crystal; symmetry; case; theory; remark; computed band gap [eV]; lab value
cubic LaCa3Sb3; P2_13; -; HSEsol; -; 1.2; -
rhombohedral lutetium(III) bromide; R-3c; -; G0W0 with spin-orbit coupling; -; 6.2; -
triclinic Ti3Po2O10; P-1; -; HSE; -; 3.3; -
trigonal AlSiP; P3m1; -; DD-r2SCANH; -; 1.8; -
tetragonal MgNa2Si; P4/nmm; -; HSE06+D3; -; 0.6; -
rhombohedral YAl3B3O12H3; R3; -; r2SCAN+rVV10; -; 6.5; -
tetragonal ZnCu2Br4; I-42m; -; DD-r2SCANH with spin-orbit coupling; -; 3.7; -
tetragonal Cd2GeSiAs4; I-4; -; HSE; -; 1.0; -
trigonal Mo2Ti; P-3m1; -; r2SCAN+rVV10; -; 0.0; -
tetragonal InAuZn2Te4; I-4; -; HSE; -; 1.0; -
tetragonal cesium hexatantalate; I4/m; -; DD-r2SCANH with spin-orbit coupling; -; 6.8; -
orthorhombic CuMg4Y; Cmmm; -; r²SCAN; -; 0.0; -
triclinic AlGa3GeTe4; P1; -; r2SCANh; -; 2.0; -
monoclinic thionyl fluoride; P2_1; -; HSE06+D3; -; 7.0; -
hexagonal Al12Ru4Er3; P6_3/mmc; -; r²SCAN; 4f levels left out; 0.0; -
triclinic yttrium tungstate; P-1; -; HSE; -; 5.2; -
monoclinic HfSc2S5; C2/m; -; HSE; -; 1.9; -
monoclinic NbZnMgLaN4; Cc; -; HSE; -; 2.5; -
monoclinic Tb2OBr3; C2/m; start: r²SCAN; GW (G₀W₀@r2SCAN); 4f levels left out; 1.9; -
cubic WZn3S4; P-43m; -; r²SCAN; -; 0.0; -
tetragonal Zn2AgBO4; I-42m; -; HSE; -; 2.1; -
tetragonal dibarium nitride; I4/mcm; -; r2SCAN+rVV10; -; 0.0; Ba2N (R-3m): band gap 0 eV (metallic, no gap)
rhombohedral In4CdP4Se; R3m; -; HSE; -; 1.2; -
tetragonal BeMgSe2; I-42d; -; HSE; -; 3.6; -
NiAs-type vanadium phosphide; -; -; HSE; -; 0.0; -
Ca4MgAl10C10; C2/m; -; DD-RSH-CAM; -; 1.9; -
PbLuCuSe3; Pnma; -; HSE; -; 2.0; -
trigonal Hg2CdAsF7; P31c; -; HSE; -; 2.3; -
cubic thorium(IV) nitride; I-43d; -; HSE; -; 2.7; Th3N4 (R-3m): band gap 1.7 eV
Ti2TlC; R-3m; -; r²SCAN; -; 0.0; -
chalcopyrite magnesium silicon nitride; -; -; HSE; -; 4.7; MgSiN2 (Pna21): band gap 5.6 eV (X-ray emission and absorption)
Si7P8; C2/m; -; HSE; -; 0.9; -